Simulation summary

CaC2-type BaC2 / BEEF-vdW / unit-cell parameter a 4.420 Å / lattice constant c 7.262 Å [experiment: a = 4.4, c = 7.04 Å (CaC2 type)]
B2 AlFe / vdW-DF3-opt2 / spin contribution to the Fe magnetic moment 0.69 Bohr magnetons [experiment: ordered moment 0 μB (for Fe)]
H4B2O4 [P21/c] / GGA-PBEsol / atomic volume 9.6 Å³/atom [experiment: volume 8.98 Å³/atom (273 K, diffraction)]
δ-TaN [Fm-3m] / r2SCAN+D3 / E_f -1.03 eV atom⁻¹ [experiment: TaN (phase not stated): formation enthalpy -58.2 kcal/mol (298 K)]